First-principles data

CoNi6Ga in #187
functional: r²SCAN
largest atomic moment: 2.06 μB
magnetisation: 0.69 T
size of the spin polarisation at Fermi level: 61 %
lead of parallel spins over the best other order: 10 meV per magnetic atom

BaSc2Sn3 in P-3m1
functional: r²SCAN
remark: the magnetic order is undecided
largest atomic moment: 0.17 μB
magnetisation: 0.02 T
size of the spin polarisation at Fermi level: 58 %

InTiF4 in #62
functional: r2SCAN+U
largest atomic moment: 0.70 μB
magnetisation: 0.00 T
lead of parallel spins over the best other order: -10 meV per magnetic atom

CoPdSn in #129
functional: r²SCAN
largest atomic moment: 1.79 μB
magnetisation: 0.00 T
size of the spin polarisation at Fermi level: 0.00 %
lead of parallel spins over the best other order: -14 meV per magnetic atom

NiFe2Cl6 in #5
functional: r2SCAN+U+rVV10
largest atomic moment: 3.60 μB
magnetisation: 0.00 T
lead of parallel spins over the best other order: -1 meV per magnetic atom

CoGa2Se3 in #156
functional: r2SCAN+rVV10
largest atomic moment: 2.03 μB
magnetisation: 0.00 T
lead of parallel spins over the best other order: -108 meV per magnetic atom

Ti11CrGa6 in P-62m
functional: r²SCAN
largest atomic moment: 3.16 μB
magnetisation: 0.20 T
size of the spin polarisation at Fermi level: 39 %
lead of parallel spins over the best other order: 111 meV per magnetic atom

Sr3NiO5 in #58
functional: r2SCAN+U
remark: the magnetic order is undecided
largest atomic moment: 0.61 μB
magnetisation: 0.00 T
size of the spin polarisation at Fermi level: 0.00 %
lead of parallel spins over the best other order: 0.0 meV per magnetic atom

Li2Mn2(SO4)3 in Pbcn
functional: r2SCAN+U
largest atomic moment: 4.23 μB
magnetisation: 0.00 T
lead of parallel spins over the best other order: -4 meV per magnetic atom

ZrTiMn3Si in #186
functional: r²SCAN
remark: the magnetic order is undecided
largest atomic moment: 2.67 μB
magnetisation: 0.16 T
size of the spin polarisation at Fermi level: 21 %

CrAgAl2 in #129
functional: r²SCAN
largest atomic moment: 3.34 μB
magnetisation: 0.00 T
size of the spin polarisation at Fermi level: 0.00 %
lead of parallel spins over the best other order: -14 meV per magnetic atom

Cr2WSe5 in #12
functional: r2SCAN+rVV10
remark: the magnetic order is undecided
largest atomic moment: 2.88 μB
magnetisation: 0.42 T
size of the spin polarisation at Fermi level: 20 %

Chevrel-phase NiMo6Te8 in #2
functional: r²SCAN
largest atomic moment: 0.87 μB
magnetisation: 0.00 T
size of the spin polarisation at Fermi level: 0.00 %

Eu2LuS3 in #164
functional: r²SCAN
remark: the magnetic order is undecided
largest atomic moment: 6.75 μB
magnetisation: 1.18 T
size of the spin polarisation at Fermi level: 26 %
lead of parallel spins over the best other order: 1 meV per magnetic atom

TlFeO2 in P63mc
functional: r²SCAN
largest atomic moment: 3.54 μB
magnetisation: 0.00 T
lead of parallel spins over the best other order: -339.4 meV per magnetic atom

AgNbSiS4 in #91
functional: r2SCAN+rVV10
remark: the magnetic order is undecided
largest atomic moment: 0.21 μB
magnetisation: 0.00 T
size of the spin polarisation at Fermi level: 0.00 %
lead of parallel spins over the best other order: -1 meV per magnetic atom

BaHg3Sc2Os2O12 in #201
functional: r2SCAN+rVV10
largest atomic moment: 1.25 μB
magnetisation: 0.00 T
lead of parallel spins over the best other order: -118 meV per magnetic atom

Sn3NbTe5 in #143
functional: r2SCAN+rVV10
remark: the magnetic order is undecided
largest atomic moment: 0.64 μB
magnetisation: 0.02 T
size of the spin polarisation at Fermi level: 23 %
lead of parallel spins over the best other order: 0.0 meV per magnetic atom

Ti3SiO6 in #2
functional: r2SCAN+U
largest atomic moment: 1.03 μB
magnetisation: 0.00 T

Lu2Fe3CoSi4 in #21
functional: r²SCAN
largest atomic moment: 2.26 μB
magnetisation: 0.00 T
size of the spin polarisation at Fermi level: 0.00 %
lead of parallel spins over the best other order: -27.9 meV per magnetic atom

TaFe4Si in P63mc
functional: r²SCAN
largest atomic moment: 2.99 μB
magnetisation: 1.33 T
size of the spin polarisation at Fermi level: 45 %
lead of parallel spins over the best other order: 80 meV per magnetic atom

CoSbO2(PO4) in #14
functional: r2SCAN+U+rVV10
remark: the magnetic order is undecided
largest atomic moment: 2.61 μB
magnetisation: 0.00 T
lead of parallel spins over the best other order: -1 meV per magnetic atom

NaTl3Lu2Mn2Sc2S10 in P3m1
functional: r²SCAN
largest atomic moment: 4.13 μB
magnetisation: 0.00 T
lead of parallel spins over the best other order: -167 meV per magnetic atom

KFeO2 in #159
functional: r²SCAN
largest atomic moment: 3.52 μB
magnetisation: 0.00 T
lead of parallel spins over the best other order: -396 meV per magnetic atom
lab value: KFeO2 (Pbca): ordered moment 3.91 μB (for Fe)